Simulation summary

With r2SCAN, we obtain for orthorhombic Mn3IrH [No. 25] a maximum local magnetic moment of 3.14 μB, a spontaneous magnetization of 0.00 T, an absolute spin polarisation at the Fermi level of 0.0 % and an E(lowest non-FM order) − E(FM) of -262 meV per magnetic atom.
Calculations on CePtSn [P63mc] with r2SCAN yield a maximum local magnetic moment of 0.88 μB, a spontaneous magnetization of 0.00 T, an absolute spin polarisation at the Fermi level of 0.0 % and an E(lowest non-FM order) − E(FM) of -5 meV per magnetic atom. Measurements on CePtSn (Pnma) find an ordered moment of 0.84 μB (for Ce, the root mean square of a modulated moment, at 2 K, by neutron diffraction, on a single crystal).